* trigonal SnSiGe2 (P-3m1): MACE-MPA-0 (machine-learned potential) volume 25.4 Å^3/atom
* rocksalt calcium oxide (Fm-3m): AFQMC volume 13.9 Å^3/atom; vs expt.: volume = 13.92 Å³/atom (298 K, diffraction)
* triclinic ZnHgGe2P3As (P1): r2SCAN volume 21.8 Å^3/atom
* tetragonal Zr4AlAs (zirconium aluminum arsenide) (P4/mcc): PET-OMAD-S (machine-learned potential) volume 19.8 Å^3/atom